First-principles data

| Formula | Space group | Functional | Result | experiment |
|---|---|---|---|---|
| In3As2P | P3m1, #156 | HSE06 | calculated smallest valence-to-conduction band separation at the same k-point 0.68 eV | In3As2P (alloy, F-43m): band gap = 0.7 eV (0 K, transmission edge and photoluminescence) |
| Ga2GeTe | I-42d, #122 | r2SCANh | calculated smallest valence-to-conduction band separation at the same k-point 1.18 eV; calculated electronic band gap Eg with SOC included 1.00 eV; crystal density 5.35 g/cm3; energy relative to competing phases -23 meV/atom | - |